First-principles data

compound  symmetry  observed  theory  cell volume per atom [Å3/atom]
YTe2  Immm  -  r²SCAN+rVV10  30.4
Mg₅Te₄Se  P3m1  -  r²SCAN+rVV10  31.9
Rb₃AuSn₄  Pmmn  -  HSEsol  38.3
V8O  I4/mmm  -  r2SCAN  12.5
lonsdaleite silicon  -  Si (Fd-3m): volume = 20.02 Å³/atom (298 K, diffraction)  LAK  20.4
Hf₂MnSi₂  C2/m  -  r2SCAN  16.1
magnesium thiochromite  Fd-3m  -  r2SCAN  18.8
Pd5In2Al  Pbam  -  r2SCAN  15.9
TaWO₅  P-1  -  r2SCAN  11.9
rubidium hexaboride  Pm-3m  -  r2SCAN  11.1
Li₅NbO₅  C2/m  -  r2SCAN  9.7
ThSi  Pnma  volume = 24.08 Å³/atom (diffraction)  r2SCAN  24.4